First-principles data

Ba2MgAsP (Cmc21, No. 36) / DFT (r2SCAN) / volume per atom: 32 Å3/atom
K2GeAs2 (Ibam) / DFT (r2SCAN) / volume per atom: 31 Å3/atom [experiment: volume 30.58 Å³/atom (diffraction)]
strontium pyrotantalate (Cmcm, No. 63) / r2SCAN+rVV10 / density: 7.07 g cm⁻³ / energy relative to competing phases: -3 meV per atom / atomization energy per atom: 7.06 eV per atom
TiNb3Ni12 (Pmm2, No. 25) / DFT (r2SCAN) / modulus of rigidity: 82 GPa / Young's modulus: 220 GPa
Fe2Co3Ga (P-3m1) / DFT (r2SCAN) / density: 8.69 g cm⁻³ / energy relative to competing phases: 5 meV per atom / atomization energy per atom: 4.62 eV per atom / density of states at the Fermi level: 0.19 per eV per atom
Ge3Si13 (P1, No. 1) / DFT (r2SCAN) / total magnetic moment per atom: 0.0 μB/atom
nickel pyrovanadate (P21/c, No. 14) / r2SCAN+U / energy cost of the most favourable interchange of two atoms of different species: 2.78 eV
LiPd7(111) slab (Fm-3m, No. 225) / DFT (r2SCAN) / r2SCAN E_ads(CH4, molecular): -0.12 eV
Cs12FeIr3F28 (Immm) / DFT (r2SCAN) (remark: the magnetic order is undecided) / maximum atomic magnetic moment μ_max: 3.99 μB / saturation magnetization: 0.01 T / abs((N_↑ − N_↓)/(N_↑ + N_↓)) at EF: 100 % / magnetic energy difference ΔE = E_other − EFM (lowest-energy other order): -3 meV per magnetic atom
TbCoC (P42/mmc) / DFT (r2SCAN) / density: 8.29 g cm⁻³ / energy relative to competing phases: -31 meV per atom / density of states at the Fermi level: 0.22 per eV per atom
Pt5AgSi (P4/mmm) / DFT (r2SCAN) / modulus of rigidity: 62 GPa / Young's modulus: 171 GPa
LaCuSi(10-12) slab (P63/mmc, No. 194) / DFT-PBEsol / workfunction: 3.4 eV
Sr2H2Te (P-3m1), (01-11) surface / DFT (r2SCAN) / ionization energy: 4.5 eV
Ba2YAg5S6 (C2/m, No. 12) / r2SCAN+rVV10 / modulus of rigidity: 24 GPa / Young's modulus: 65 GPa
K2ZnSiO4 (Pca21, No. 29) / hybrid DFT (HSE06) / calculated minimum direct band gap: 5.42 eV / density: 3.36 g cm⁻³ / energy relative to competing phases: -26 meV per atom
Ca5MgO6 (C2/m) / r2SCAN+rVV10 / volume per atom: 13 Å3/atom
Sr2TiPt7As3(001) slab (I-4m2, No. 119) / the study of adsorption in HSE06+D4 (starting from r2SCAN's structures) / energy of adsorption of CO from the D4-corrected HSE06 hybrid functional: -1.72 eV
Sm11Mg9Ni4 (Cmmm, No. 65) / DFT (r2SCAN) (remark: 4f moments left out; the magnetic order is undecided) / total magnetic moment per atom: 0.0 μB/atom
calcium tellurate (Pbcn, No. 60) / r2SCAN+rVV10 / formation energy per atom: -2.0 eV per atom
Cr9CoB6 (I4/m, No. 87) / DFT (r2SCAN) / total magnetic moment per atom: 0.0 μB/atom
NiIr4 (I4/m) / DFT (r2SCAN) / elongation of the equilibrium morphology: 1 / equilibrium morphology flatness: 1 / Wulff-averaged surface energy: 2.55 J/m2 / formation energy at a particle size of 5 nm: 0.292 eV per atom / Wulff crystal sphericity: 0.91
MgZn3O4 (Cm) / DD-r2SCANH with spin-orbit coupling / offset of the lowest direct gap above the band gap computed with DD-r²SCANH: 0.00 eV
NaPt3B (P6/mmm, No. 191) / DFT-PBEsol / bulk modulus: 178 GPa
CaTi3N4(100) slab (I4/mmm, No. 139) / DFT (r2SCAN) / r2SCAN E_ads(CH4, molecular): -0.14 eV
Sb4Te2Se (R-3m, No. 166) / r2SCAN+rVV10 / bulk modulus: 33 GPa
zirconium carbosulfide MAX phase / DFT (r2SCAN) / modulus of rigidity: 120 GPa / Young's modulus: 293 GPa
pyrite-type CdSe2 (Pa-3, No. 205) / r2SCAN+rVV10 / formation energy per atom: -0.5 eV per atom
Ta2Be (I4/mcm, No. 140) / DFT (r2SCAN) / volume per atom: 15 Å3/atom
KNaMg3O4 (P-1, No. 2) / DFT (r2SCAN) / formation energy per atom: -2.3 eV per atom
CoNi3Si4 (Pm, No. 6) / DFT (r2SCAN) / bulk modulus: 190 GPa
Sb4Se3S3(103) slab (P21/m, No. 11) / the study of adsorption in HSE06+D4 (starting from r2SCAN+rVV10's structures) / energy of adsorption of CO from the D4-corrected HSE06 hybrid functional: -0.13 eV
β-gallium(III) oxide, Be_Ga / the study of a defect (r2SCAN, against HSE06's band edges, with one trapped carrier's self-interaction removed) / E_f(defect) at EF = (EV + EC)/2 for the most favorable chemical potentials: 1.29 eV